How well do first-principles methods describe UNiGa (P-62m)?

Density: calculated: r²SCAN 11.7 g/cm³; PBEsol 12.49 g/cm³ | measured: 11.6 g/cm³ (300 K)
Band gap: calculated: PBEsol+SOC 0.00 eV; LDA 0.00 eV; r²SCAN 0.00 eV; GAM 0.00 eV; PBEsol 0.00 eV | measured: 0 eV (a metal, no gap)
Volume: calculated: r²SCAN 17.33 Å³/atom; PBEsol 16.24 Å³/atom; SevenNet-l3i5 (machine-learned potential) 17.04 Å³/atom | measured: 17.32 Å³/atom (diffraction)